DFT results

Q: What does r²SCAN give for AgGaHo [C2/m]?
A: The density is 9.21 g/cm³, the energy above competing phases is 32 meV/atom and the states at Fermi level is 0.42 per eV per atom.

Q: What does r2SCAN+U give for a (01-12) slab of Cu₃FeNa₄O₈ [R-3m]?
A: The surface energy is 0.67 J/m2.

Q: What does r²SCAN give for a (01-15) slab of Ho₅Li₃S₈ [R-3m]?
A: The surface energy is 0.81 J/m2.

Task: estimate the r2SCAN+D4 result for S₂Sb₃Te [P-3m1].
Answer: shear modulus 19 GPa and Young's modulus 48 GPa

Task: estimate the r²SCAN result for corundum (aluminum(III) oxide).
Answer: net magnetic moment 0.00 μB/atom

Q: What does r²SCAN give for the (001) surface of YOs2Si2 [I4/mmm]?
A: The surface energy is 1.70 J/m2.

Task: estimate the HSE result for Cu₂MoO₅ [C2/m] (temperature: 300) (remark: without scattering by spins).
Answer: lattice thermal conductivity in its best direction at 300 K by the Boltzmann equation in HSE06 2.74 W/(m K), mean lattice thermal conductivity with one isotope of each element at 300 K by the Boltzmann equation in HSE06 1.60 W/(m K), lattice thermal conductivity along a at 300 K by the Boltzmann equation in HSE06 1.74 W/(m K), lattice thermal conductivity along b at 300 K by the Boltzmann equation in HSE06 1.17 W/(m K) and lattice thermal conductivity along c at 300 K by the Boltzmann equation in HSE06 1.00 W/(m K)

Task: estimate the r²SCAN result for LiORb [Pnma].
Answer: bulk modulus 34 GPa

Task: estimate the r2SCAN+U with the gap of HSE06, with independent particles result for O₁₉Sr₈V₆ [C2].
Answer: film's extinction coefficient k at 248 nm 0.67 and film's refractive index n at 248 nm 2.48

Q: What does r²SCAN give for a (0001) slab of Be₂Mn [P6₃/mmc]?
A: The surface energy is 2.62 J/m2.

Q: What does r²SCAN give for beta-trigermanium tetranitride?
A: The lattice thermal conductivity along a at 300 K by the Boltzmann equation in r2SCAN is 38.39 W/(m K), the lattice thermal conductivity along b at 300 K by the Boltzmann equation in r2SCAN is 38.39 W/(m K), the lattice thermal conductivity along c at 300 K by the Boltzmann equation in r2SCAN is 104.25 W/(m K), the free path beyond which half of the heat is carried at 300 K by the Boltzmann equation in r2SCAN is 87.5 nm, the mean lattice thermal conductivity with one isotope of each element at 300 K by the Boltzmann equation in r2SCAN is 69.92 W/(m K) and the share of the heat-carrying phonons' scattering that is by four-phonon collisions at 300 K by the Boltzmann equation in r2SCAN is 6.6 %.

Q: What does r²SCAN give for thallium manganese trichloride (TlMnCl₃) [Pnma]?
A: The density is 4.87 g/cm³, the energy above competing phases is -8 meV/atom and the cohesive energy is 3.31 eV/atom.
When TlMnCl3 (phase not stated) is measured, the density is 4.74 g/cm³ (297 K, immersion in n-dodecane).

Q: What does Boltzmann equation in r2SCAN, with Ca's mass set to 167 give for CaTm2O4 [Fd-3m] (temperature: 600, mass of: Ca, mass: 167.0)?
A: The share of the lattice thermal conductivity that is tunnelling between modes at 600 K by the Boltzmann equation in r2SCAN, with one element's mass changed is 7.21 %, the share of the heat-carrying phonons' scattering that is by four-phonon collisions at 600 K by the Boltzmann equation in r2SCAN, with one element's mass changed is 6.6 %, the free path beyond which half of the heat is carried at 600 K by the Boltzmann equation in r2SCAN, with one element's mass changed is 69.5 nm, the lattice thermal conductivity along a at 600 K by the Boltzmann equation in r2SCAN, with one element's mass changed is 6.84 W/(m K), the lattice thermal conductivity along b at 600 K by the Boltzmann equation in r2SCAN, with one element's mass changed is 6.84 W/(m K) and the lattice thermal conductivity along c at 600 K by the Boltzmann equation in r2SCAN, with one element's mass changed is 6.84 W/(m K).

Q: What does r²SCAN give for a (10-13) slab of BiCaCl₆K [P-31c]?
A: The surface energy is 0.21 J/m2.

Task: estimate the r2SCAN+rVV10 result for BiGa₂Sb [I-42d].
Answer: volume 29.9 Å³/atom

Q: What does HSE give for lanthanum stannate pyrochlore (temperature: 300)?
A: The lattice thermal conductivity in its best direction at 300 K by the Boltzmann equation in HSE06 is 6.45 W/(m K), the mean lattice thermal conductivity with one isotope of each element at 300 K by the Boltzmann equation in HSE06 is 6.47 W/(m K), the share of the heat-carrying phonons' scattering that is by four-phonon collisions at 300 K by the Boltzmann equation in HSE06 is 7.4 %, the free path beyond which half of the heat is carried at 300 K by the Boltzmann equation in HSE06 is 114.6 nm, the lattice thermal conductivity along a at 300 K by the Boltzmann equation in HSE06 is 6.45 W/(m K) and the lattice thermal conductivity along b at 300 K by the Boltzmann equation in HSE06 is 6.45 W/(m K).

Q: What does GGA-PBEsol give for lanthanum monogermanide (LaGe) [Pnma]?
A: The volume is 25.9 Å³/atom.
In the lab, LaGe (Cmcm) shows a volume of 26.46 Å³/atom (diffraction).

Task: estimate the PBEsol, on the structure from HSE06, of the electrons alone, at long wavelengths result for O₇Pt₂Y₂ [Fd-3m].
Answer: refractive index in PBEsol 2.625 and birefringence in PBEsol 0.000

Q: What does HSE give for CsLuS2 [P63/mmc]?
A: The computed least direct gap is 3.88 eV and the computed band gap with spin-orbit coupling is 3.03 eV.

Q: What does r²SCAN give for Cu2ZnSiSe4 [Pmn21]?
A: The lattice thermal conductivity along a at 300 K by the Boltzmann equation in r2SCAN is 4.98 W/(m K), the lattice thermal conductivity along b at 300 K by the Boltzmann equation in r2SCAN is 4.22 W/(m K), the lattice thermal conductivity along c at 300 K by the Boltzmann equation in r2SCAN is 5.42 W/(m K), the free path beyond which half of the heat is carried at 300 K by the Boltzmann equation in r2SCAN is 163.8 nm, the mean lattice thermal conductivity with one isotope of each element at 300 K by the Boltzmann equation in r2SCAN is 4.92 W/(m K) and the share of the heat-carrying phonons' scattering that is by four-phonon collisions at 300 K by the Boltzmann equation in r2SCAN is 13.0 %.

Q: What does r²SCAN give for type-I clathrate Ba₄Si₂₃?
A: The mean linear thermal expansion at 300 K in the full quasi-harmonic approximation by r2SCAN is 16.0 10⁻⁶/K and the share of the positive part of the expansion at 300 K that modes with a negative Grüneisen parameter cancel, by r2SCAN is 0.00 %.
In experiments on it, the linear thermal expansion coefficient is 12 10⁻⁶/K (type-I clathrate, 300 K, dilatometry).

Task: estimate the r²SCAN result for zinc aluminate spinel.
Answer: lattice thermal conductivity in r2SCAN at 300 K in the best direction 29.18 W/(m K)

Task: estimate the DD-RSH-CAM with spin-orbit coupling result for Ag₂GeS₄Sr [I222].
Answer: computed band gap 1.94 eV
In the lab, Ag2GeS4Sr (tetragonal) shows a band gap of 1.73 eV.

Q: What does isotropic Eliashberg theory in r2SCAN give for AsIn₃Se₂ [I4/mmm] (spin-orbit: if heavy)?
A: The superconducting temperature by isotropic Eliashberg theory in r2SCAN, with any correction for spin-orbit coupling is 1.8 K.